Within r2SCAN, Ti2IrCo (R-3m) is found to have a volume of 14.2 Å³/atom.
TaSn2S4Se2 (C2/m) was studied in rVV10, where its density of states within about 0.2 eV of the Fermi level equals 0.273 states/eV per atom.
Measurements on Fe2O3 (α, corundum, R-3c) find an ordered moment of 5 μB (for Fe, approximate, neutron diffraction). Within r2SCAN, Rh2O3(II)-type iron(III) oxide (Pbcn, No. 60) is found to have a largest spin moment on one atom of 4.177 μB.
Within LDA, RuCo₃Si₈ (Cmmm, No. 65) (remark: doubtful: it includes the strain energy of another functional's geometry) is found to have a formation energy of -0.52 eV/atom.
ZnZrPd₂ (P6₃/mmc, No. 194) (on the lattice of MgZrPd2) was studied in LDA, where its density of states within about 0.2 eV of the Fermi level equals 0.576 states/eV per atom.
Sc₅Rh₄Pd (P4/mmm, No. 123) (on the lattice of Sc5Co4Pd) was studied in PBEsol, where its density of states within about 0.2 eV of the Fermi level equals 0.445 states/eV per atom.
Within LAK, ZrVW (Imma, No. 74) is found to have a density of states within about 0.2 eV of the Fermi level of 1.264 states/eV per atom.
Within rVV10, C6HCl2N3O6 (C2) (remark: doubtful) is found to have an electron effective mass of 7.76 m_e.
Within LDA, MgSnH₆ (R3̄, No. 148) is found to have a computed band gap of 0.46 eV.
Within RPA@r²SCAN, ZrPtSe₂Te₂ (P3̄m1, No. 164) is found to have a formation energy of -0.68 eV/atom.
Within HSE06+D3, C₇BrF₄N (Pna2₁, No. 33) (at 1 GPa) is found to have a computed smallest direct gap of 4.286 eV and a hole mass (harmonic mean over directions) of 2.738 m_e.
Bi₂CN₂O₂ (P6₃/mmc, No. 194) was studied in MACE-MPA-0 (machine-learned potential), where its bulk modulus equals 109 GPa.
C₁₀HgMn₂O₁₀ (P1̄, No. 2) (+3% biaxial strain in the (010) plane) was studied in RS-DDH, where its computed band gap equals 5.02 eV.
Within MS-B86bl, Ta₂Co₃Ir (R3̄m, No. 166) (remark: doubtful) is found to have a volume of 13.4 Å³/atom.
Within MACE-MPA-0 (machine-learned potential), lanthanum lutetium oxide (R3̄c, No. 167) (remark: without LO-TO splitting) is found to have a highest zone-center phonon of 633 cm-1.
BaBiSe₂F (P4/nmm, No. 129) was studied in PBEsol, where its electron effective mass equals 0.14 m_e.
Measurements on CdO (NaCl structure, Fm-3m) find a formation enthalpy of -1.32 eV/atom. Within MACE-MPA-0 (machine-learned potential), cadmium oxide (P6₃mc, No. 186) is found to have a formation energy of -1.14 eV/atom.
Within r2SCAN, LaFeSnN (P4/nmm, No. 129) (spins ferromagnetic) is found to have a lattice constant a of 3.871 Å, a lattice constant c of 9.929 Å, a density of 7.309 g/cm³ and a mean distance to the nearest neighbour of 2.324 Å.
tantala (Pbam, No. 55) (-1% uniaxial strain along [100]) was studied in PBEsol, where its electron effective mass equals 0.69 m_e.
Measurements on unstrained Ta2Co (I4/mcm) find a volume of 15.49 Å³/atom (diffraction). Within PET-OMAD-S (machine-learned potential), Ta2Co (I4/mcm) (+1.6% uniaxial strain along [001]) is found to have a volume of 15.2 Å³/atom.
In the lab, SrO (Fm-3m) shows a bulk modulus of 91 GPa (halite, 298 K, isothermal). rock-salt strontium oxide was studied in rev-vdW-DF2, where its bulk modulus equals 91 GPa.
Within LDA (VWN), InPb2 (I4/mmm) is found to have a density of states within about 0.2 eV of the Fermi level of 0.504 states/eV per atom.
Mg₂AlBiO₆ (R3, No. 146) (+1.6% biaxial strain in the (0001) plane) was studied in r2SCAN, where its volume equals 10.8 Å³/atom.
Within r²SCAN+D3(BJ)-ATM, NbWPtCu (Pmm2) (at 4 GPa) is found to have a density of states within about 0.2 eV of the Fermi level of 0.633 states/eV per atom and a mean Fermi velocity of 4.184 10⁵ m/s.
In the lab, Cu (Fm-3m) shows a C44 of 75 GPa (from elastic measurements), a Poisson's ratio of 0.34 (polycrystal, 295 K), a longitudinal speed of sound of 4600 m/s, or 4.6 km/s (293 K), a transverse speed of sound of 2.26 km/s (293 K, isotropic solid) and a Debye temperature of 310 K (fcc, approximate, temperature dependent). Within WC, copper is found to have an elastic constant C44 of 97.55 GPa, a Poisson's ratio (Hill average) of 0.337, a longitudinal speed of sound in a polycrystal of 5.194 km/s, a transverse speed of sound in a polycrystal of 2.574 km/s and an elastic Debye temperature of 383.5 K.
Mg₃Cd₂ZnS₆ (P3m1, No. 156) was studied in PBEsol, where its formation energy equals -1.04 eV/atom.
Ga₄AlInN₆ (Cmmm, No. 65) (-1.6% uniaxial strain along [001]) was studied in rev-vdW-DF2, where its energy relative to the unstrained cell equals 1.882 meV/atom and its uniaxial stress, positive in tension equals -3.775 GPa.
Li₂V₂Se₃S (P3m1, No. 156) was studied in PET-OMAD-S (machine-learned potential), where its elastic constant C44 equals 48.24 GPa, its Poisson's ratio (Hill average) equals 0.217, its longitudinal speed of sound in a polycrystal equals 5.350 km/s, its transverse speed of sound in a polycrystal equals 3.215 km/s and its elastic Debye temperature equals 422.8 K.
manganese distannide (I4/mcm, No. 140) (+1.6% uniaxial strain along [001]) was studied in SCAN, where its magnetic moment equals 0.82 μB/atom.
CoNiAlSi₂ (Pm, No. 6) was studied in SevenNet-0 (machine-learned potential), where its formation energy equals -0.52 eV/atom.
C₂N₂Se (Cmce, No. 64) (at 2 GPa) was studied in MACE-MPA-0+D3(BJ) (machine-learned potential) (remark: doubtful: it relaxed to a cell whose proportions differ from the given one's by over 8%), where its lowest optical phonon at the zone centre (negative if imaginary) equals -43.14 cm⁻¹.
cobalt(II) titanate (Pnma, No. 62) (on the lattice of MnTiO3) was studied in r2SCAN, where its mean distance to the nearest neighbour equals 1.994 Å and its mean distance from the Co site to its 4 nearest neighbours equals 2.075 Å.